ScPdLiAl [I4̄m2] by DFT-HSE06 => theoretical band gap 0.00 eV
Ti₂SiMoC₄ [P3m1] by MACE-MPA-0 (machine-learned potential) => volume 12.4 Å³ per atom
B2 RuAl [Pm3̄m] by AM05 => volume 13.2 Å³ per atom; vs experimental value: volume = 13.39 Å³/atom (diffraction)
87R-SiC [R3m], +2.4% biaxial strain in the (0001) plane by DFT-r2SCAN (remark: doubtful: the result may have an error that comes from the set-up or the analysis) => hole mass (harmonic mean over directions) 0.575 m_e; vs experimental value: unstrained SiC (α, hexagonal, P63mc): hole mass = 1 m_e